Hf2S (hafnium sulfide) in P63/mmc, (10-10) face, 8.7-Å-thick slab by MACE-MPA-0 (machine-learned potential) -> surface energy 1.8 J/m²
PtNiSi2 (platinum nickel silicide) in Pmc21, (010) face, 5.9-Å-thick slab by PET-OMat-S (machine-learned potential) -> surface energy 1.8 J/m²
layered hexagonal AlN by DFT (r2SCAN) -> volume 10 Å³ per atom; vs measured: AlN (P63mc): volume = 10.43 Å³/atom (diffraction)
L12 PtNi3, (111) face, 6.3-Å-thick slab by DFT-PBE -> surface energy 1.8 J/m²
CrPtTe4 (chromium platinum telluride) in P-3m1, (10-10) face, 6.9-Å-thick slab by DFT-PBEsol -> magnetic moment 0.5 μB per atom
In2SeS, neutral S vacancy in a sheet, 36-atom cell by DFT-PBEsol (remark: doubtful) -> electron affinity 4.8 eV
PdNiGe2 (palladium nickel germanide) in Pmn21 by DFT-PBE -> density of states within about 0.4 eV of the Fermi level 0.319 states/eV per atom
HfGe2SiO8 in Pmmm, substitutional In on the Ge site (site 1 of 2), 1 out of 6 by MACE-MPA-0 (machine-learned potential) -> substitution energy 1.4 eV
Sc2GaAlO6 (scandium gallium aluminum oxide) in R3, neutral O-site vacancy (site 2 of 2), supercell size: 40 atoms by DFT (r2SCAN) -> mean outward shift of the defect site's first shell of neighbours -0.006 Å, largest shift of a host atom 0.215 Å
TaRuO4 (tantalum ruthenium oxide) in Cmmm by DFT-PBE -> density of states within about 0.2 eV of the Fermi level 0.610 states/eV per atom
Sc2In4O9 in Cm by DFT (r2SCAN) -> hole mass (harmonic mean over directions) 1.247 m_e
NaSi2N3 in Cmc21, (110) face, 9.5-Å-thick slab by revTPSS (remark: doubtful: it includes the strain energy of another functional's geometry) -> surface energy 1.4 J/m²
HfTiVN3 (hafnium titanium vanadium nitride) in Imm2 by DFT-PBE -> formation energy -1.5 eV per atom
LaNbN2Cl2 in R3m, 2D sheet, 1-layer slab by PBE+D3(BJ) (remark: doubtful) -> ionization energy 7.0 eV
montroydite (HgO) in Pnma, F substituting for O, 1 in 16 by r2SCAN+D4 (remark: doubtful: it includes the strain energy of another functional's geometry) -> substitution energy -0.8 eV
ordered PbTe0.5S0.5 in P4/mmm by MACE-MPA-0 (machine-learned potential) -> volume 32 Å³ per atom
IrTe2 in C2/m, (010) surface, 8.0 Å film by RPBE (remark: doubtful: it includes the strain energy of another functional's geometry) -> surface energy 0.7 J/m²
ordered Ge0.375Si0.625 in Amm2, neutral interstitial Cu, +1% biaxial strain in the (100) plane (cubic {110}), 32-atom supercell by DFT (r2SCAN) -> computed gap between filled and empty levels 0.000 eV
wurtzite-derived MgGeN2, (010) face, 6.7-Å-thick slab by MACE-MPA-0 (machine-learned potential) -> surface energy 1.8 J/m²
zinc-blende ZnO, (110) face, 8.2-Å-thick slab by DFT (LDA) -> computed smallest direct gap 1.199 eV; vs measured: bulk ZnO (zinc blende, F-43m): band gap = 3.27 eV
Bi2Te3 (bismuth telluride), substitutional Br on the Te site (3-fold site) in a sheet, with 16.7% bromine by DFT-PBEsol -> computed widest gap near the Fermi level 0.624 eV, computed gap between filled and empty levels 0.000 eV
ZrSn3Se8 (zirconium tin selenide) in P-3m1, 2D sheet, 2-layer-thick film by hybrid DFT (HSE06) -> computed smallest direct gap 0.992 eV
TiO (titanium oxide) in P-6m2 by MACE-MPA-0 (machine-learned potential) -> volume 10 Å³ per atom; vs measured: TiO (Fm-3m): volume = 9.11 Å³/atom (diffraction)
NaSb (sodium antimonide) in P21/c, (001) face, 16.4-Å-thick slab by DFT (r2SCAN) -> computed smallest direct gap 1.079 eV; vs measured: bulk NaSb (monoclinic, P21/c): band gap = 0.8 eV (approximate)
ordered PbS0.5Se0.5 in P2/m by DFT-PBEsol -> computed gap between filled and empty levels 0.144 eV
HfSnS4 (hafnium tin sulfide) in P21, (100) face, 18.6-Å-thick slab by HSE06@PBE -> computed band gap 1.4 eV
Fe-Co-Pt compound FeCoPt2 in Pmmm, (110) face, 6.6-Å-thick slab by DFT-PBE (remark: doubtful) -> density of states within about 0.2 eV of the Fermi level 1.010 states/eV per atom, spin polarisation near the Fermi level -62.52 %, largest spin moment on one atom 3.133 μB
PbCdTe2 (lead cadmium telluride) in R-3m, substitutional Al on the Pb site, with 25% aluminum by DFT-PBEsol -> density of states within about 0.4 eV of the Fermi level 0.196 states/eV per atom
Bi2ScSbS3Te3 in Cm by PBE+D3(BJ) -> mean distance from Sb to its nearest neighbour 2.619 Å, mean distance from Sc to its nearest neighbour 2.618 Å
ZrNiSi2 (zirconium nickel silicide) in Pmn21, (010) face, 5.7-Å-thick slab by MACE-MPA-0 (machine-learned potential) -> surface energy 1.9 J/m²
HfSnGeSi3N8 in Pm by PET-MAD-S 1.6+D3(BJ) (machine-learned potential) -> formation energy -0.8 eV per atom
MgZnF4 in P-421m, Sb substituting for Zn, 1 in 4 by DFT-PBE -> net spin moment of the cell 1 μB, largest spin moment on one atom 0.340 μB